| Formula | Symmetry | Case | Theory | Remark | Result | measured |
|---|---|---|---|---|---|---|
| MoS3 | - | sheet, +0.5% biaxial strain in its plane | DFT (PBEsol) | - | energy relative to the unstrained structure 0.085 meV per atom; mean in-plane stress (σ_xx + σ_yy)/2 (negative in compression) 0.159 N/m | - |
| Al4AsP3 | P-43m, cubic | - | HSE06@PBE | - | calculated lowest direct bandgap 1.972 eV | - |
| Ti3Mo3Co7 | R3m, rhombohedral | (11-20) in-plane biaxial strain of +0.75% | PET-OMAD-S (machine-learned potential) | - | V/N 12.4 Å³ per atom | - |
| Ga5In3N8 | P3m1 | - | r2SCAN+SOC | - | m_h* (harmonic average over directions) 0.456 m0 | - |
| LiBiV2O7 | C2 | - | MACE-MPA-0 (machine-learned potential) | - | B_0 37 GPa | - |
| FePt2Au | P4/mmm, tetragonal | - | DFT (PBEsol) | not the ground state | V/N 14.8 Å³ per atom | - |
| GaAlO3 | R3m, rhombohedral | - | r2SCAN meta-GGA | - | ρ 5.049 g/cm^3; ⟨d_NN⟩ 1.884 Å; unit-cell edge length a 3.066 Å; c-axis length 17.54 Å; mean Ga-site bond distance (CN = 6) 2.031 Å | - |
| Li2O | Pn-3m, cubic | - | DFT (PBEsol) | - | calculated lowest direct bandgap 3.184 eV | - |
| β-tin Si | - | +2% biaxial strain in (001), no Poisson relaxation | DFT (PBEsol) | - | ⟨d_NN⟩ 2.520 Å; shortest bond length from Si to its first coordination sphere 2.520 Å; maximum distance from Si to its first-shell neighbors 2.643 Å | - |
| Mg2CdZn3O6 | Cm, monoclinic | - | MACE-MPA-0+D3(BJ) (machine-learned potential) | - | B_0 122 GPa | - |
| K2PdCl4 | P4/mmm | - | DFT (PBEsol) | - | unit-cell edge length a 6.988 Å; c-axis length 4.094 Å; ρ 2.712 g/cm^3; ⟨d_NN⟩ 2.555 Å | a = 7.05, c = 4.11 Å (H1_5 type), density = 2.67 g/cm³ (298 K) |
| ReSnS2Se2 | P3m1, trigonal | under 1.5 GPa | PBE+D3(BJ) | - | V/N 20.3 Å³ per atom | - |
| Zn3Ge3P4F4 | Imm2, orthorhombic | - | PET-OMAD-S (machine-learned potential) | - | V/N 17.4 Å³ per atom | - |
| Sc4YN5 | R-3m | - | PET-MAD-S 1.6 (machine-learned potential) | - | lowest zone-centre optic mode frequency (negative when imaginary) 117.2 1/cm | - |
| hexagonal InN | - | - | GFN1-xTB (tight binding) | - | V/N 17.4 Å³ per atom | volume = 15.39 Å³/atom (diffraction) |
| PbSi2CGe2 | P3m1, trigonal | fixed HfSi2CGe2 cell | revTPSS | - | density of states N(E) averaged over approximately E_F ± 0.2 eV 0.267 states/eV per atom | - |
| TaNbN2 | C2, monoclinic | [100] axis strained by -3.6%, remaining dimensions unchanged | revTPSS | - | calculated lowest direct bandgap 0.392 eV | - |
| NiMoP2 | P63/mmc, hexagonal | uniaxial strain ∥ [0001]: +1.2% | DFT (PBE) | - | mean lateral strain ε_lat -0.382 % | - |
| CoPtSi2Ge2 | R-3m, rhombohedral | - | DFT (PBE) | doubtful: it includes the strain energy of another functional's geometry | E_form -0.30 eV per atom | - |
| Si3P4 | P31c, trigonal | - | DFT (PBEsol) | - | calculated lowest direct bandgap 0.744 eV | - |
| SnCd4S4Se | R3m, rhombohedral | - | rev-vdW-DF2 | - | ρ 5.984 g/cm^3; ⟨d_NN⟩ 2.756 Å; unit-cell edge length a 3.933 Å; c-axis length 48.20 Å | - |
| Ni9Ga3C | P4/mmm, tetragonal | - | DFT (PBEsol) | doubtful: the average over energy may be far from the value at the Fermi level itself, and can even change the other way | density of states N(E) averaged over approximately E_F ± 0.4 eV 0.703 states/eV per atom | - |
| MnPO4 | Cmcm, orthorhombic | (001) in-plane biaxial strain of -1% | DFT (PBEsol) | - | calculated band gap 0.00 eV | - |
| ScInAlN3 | Imm2, orthorhombic | uniaxial strain ∥ [001]: +2.4% | SCAN | - | calculated band gap 2.22 eV | - |